Computed values

δ′-NbN (space group P63/mmc, no. 194); PBEsol (remark: without LO-TO splitting); top optical phonon: 661 cm⁻¹
HfN (space group Fm-3m, no. 225), under an applied pressure of 9 GPa; PBEsol; density of states at the Fermi level: 0.294 states/eV per atom; mean Fermi velocity: 11.17 10⁵ m/s
ordered Cd0.75Zn0.25Se (space group P21, no. 4); PBEsol; energy of formation: -0.58 eV per atom
FeTiSr2O6 (space group Fm-3m, no. 225), lattice parameters set to Sr2HfFeO6 values; PBEsol; density of states within about 0.2 eV of the Fermi level: 0.384 states/eV per atom; spin polarisation near the Fermi level: -86.73 %; largest spin moment on one atom: 1.688 μB
ordered InSbSe0.5S0.5Te2 (space group Imm2, no. 44); PBE; calculated band gap: 0.00 eV
CuLaSrO4 (space group Fmm2, no. 42); MACE-MPA-0 (machine-learned potential); volume: 13.5 Å³ per atom
GaYN2 (space group R-3m, no. 166); PBE; volume: 12.2 Å³ per atom
NbTi4N5 (space group I4/m, no. 87), -1.5% equibiaxial strain in (001); PBE (remark: doubtful: the k-mesh, or the interpolation on it, may be too coarse); density of states within about 0.2 eV of the Fermi level: 0.383 states/eV per atom
MoW2NbSe8 (space group Pmm2, no. 25), +1.5% equibiaxial strain in (010); PBE+D3(BJ); volume: 20.6 Å³ per atom
Sn2PbNi2O8 (space group R-3m, no. 166); PBE+U; energy of formation: -1.21 eV per atom
Ta2CuHgO6 (space group R32, no. 155); MACE-MPA-0 (machine-learned potential) (remark: without LO-TO splitting); top optical phonon: 811 cm⁻¹
Cu3CdO4 (space group Pm, no. 6), +3.6% equibiaxial strain in (001); r2SCAN; calculated band gap: 0.00 eV
B1 CdSe, initial structure: rock salt; PBE+D3(BJ); bulk modulus: 69 GPa [expt.: bulk modulus = 74 GPa (6-coordinate, high-pressure phase)]
YAgSe2 (space group P3m1, no. 156); SevenNet-l3i5 (machine-learned potential); lowest optical phonon at the zone centre (negative if imaginary): 32.43 cm⁻¹
Ag3Ca3P2As (space group P-6, no. 174); PBE; lattice constant a: 7.130 Å; lattice constant c: 4.233 Å; density: 5.173 g/cm³; mean distance to the nearest neighbour: 2.784 Å
AlBSb2 (space group C2/m, no. 12); rev-vdW-DF2; volume: 22.1 Å³ per atom
AlMo (space group P3m1); EAM (force field); volume: 17.1 Å³ per atom
Pd3P2S8 (space group P-3m1, no. 164), +1.5% uniaxial strain parallel to [1-100]; PBE+D3(BJ); mean transverse strain: -0.392 %
SrFeCO2 (space group P4/mmm); RPBE; volume: 12.4 Å³ per atom
ordered In0.5Al0.5P0.5Sb0.5 (space group R3m, no. 160); SCAN; density of states within about 0.2 eV of the Fermi level: 0.038 states/eV per atom
MnB2 (space group P6/mmm, no. 191), -2.4% equibiaxial strain in (11-20); optB88-vdW (remark: not the ground state); density of states within about 0.2 eV of the Fermi level: 0.316 states/eV per atom; mean Fermi velocity: 4.939 10⁵ m/s; spin polarisation near the Fermi level: -0.29 %; largest spin moment on one atom: 1.716 μB [expt.: unstrained MnB2 (P6/mmm): ordered moment = 2.6 μB (for Mn, by neutron diffraction)]
Mo4W3 (space group R3m, no. 160); PET-OMAD-S (machine-learned potential); shear modulus (Hill average): 104.3 GPa; Young's modulus (Hill average): 277.8 GPa; elastic constant C11: 410.7 GPa; elastic constant C12: 205.0 GPa; elastic constant C13: 211.4 GPa; elastic constant C33: 405.5 GPa
Bi3N4, two-dimensional structure; PBE; work function: 6.00 eV
CoRh (space group R-3m, no. 166), under an applied pressure of 1.5 GPa; PBE; calculated band gap: 0.00 eV